Computed values

AlIn₆P₆As (space group R3m), point defect Liᵢ⁰, supercell size: 42 atoms, reference: pure elements / mBEEF (remark: doubtful: it includes the strain energy of another functional's geometry) / formation energy: 0.3 eV
BaZnSn (space group P63/mmc) / MACE-MPA-0 (machine-learned potential) / cell volume per atom: 32 Å^3/atom; vs experimental value: volume 31.37 Å³/atom (diffraction)
Ti4CoCu3 (space group P4mm) / r2SCAN / a-axis lattice constant: 4.312 Å / length of lattice vector c: 5.952 Å
HfFeRhIn (space group F-43m), Si substituting for In, 1 in 8 / r2SCAN / average DOS within approximately ±0.4 eV of the Fermi level: 0.524 states/eV per atom
MoKCs₂Br₃Cl₃ (space group Fmm2) / HSE06 (remark: doubtful) / electron band mass: 0.77 m0
AlCuRh₂ (space group P4/mmm), point defect Ga_Al, substituted fraction x = 1/8 / r2SCAN / a-axis lattice constant: 4.179 Å / length of lattice vector c: 2.963 Å / average bond length at the dopant site (8 nearest neighbors): 2.565 Å / per-atom volume change ΔV/V_0: 0.138 %
Cd7ZnSe8 (space group Cm), neutral Se vacancy (site 8 of 8), 32-atom cell, from the pure elements / r2SCAN / formation energy: 2.9 eV
H3OBr, neutral Br vacancy in a sheet, 35-atom cell / LDA / total magnetic moment per cell: 1 Bohr magnetons / highest spin moment of any atom: 0.034 Bohr magnetons
Cu₄Ni₃ (space group C2/m), (100) slab, film 4.1 angstroms in thickness / PBEsol / ⟨d_NN⟩: 2.409 Å / geometric slab thickness excluding atomic radii: 3.370 Å / closest atom–atom distance: 2.383 Å
ZnAg₂Ca₃ (space group P4/mmm) / HSE06 / calculated band-gap energy: 0.0 eV
TaZr₂Te₆ (space group C2/m) / rev-vdW-DF2 / average DOS within approximately ±0.2 eV of the Fermi level: 0.485 states/eV per atom
Sc4RuZnGa2 (space group R-3m), (10-10) surface, 5.3 Å film / BEEF-vdW / average DOS within approximately ±0.2 eV of the Fermi level: 0.757 states/eV per atom
In2PAs (space group Pca21), (100) surface, 3.6 Å film / r2SCAN / surface energy per unit area: 0.3 J/m²
Ba3Nb2TiO9 (space group P-3m1), neutral O vacancy (next to 2 Nb), 30-atom cell / r2SCAN / average DOS within approximately ±0.4 eV of the Fermi level: 0.334 states/eV per atom
lutetium oxyselenide (space group P-3m1), (11-20) slab, film 3.7 angstroms in thickness / HSE06 / CBM depth below vacuum: 2.4 eV
AgCo₂Ru (space group P3m1), point defect Nᵢ⁰, 36-site supercell / r2SCAN / average DOS within approximately ±0.4 eV of the Fermi level: 0.817 states/eV per atom / spin polarization P close to the Fermi level: -19.50 % / total magnetic moment per cell: 27.73 Bohr magnetons / highest spin moment of any atom: 1.889 Bohr magnetons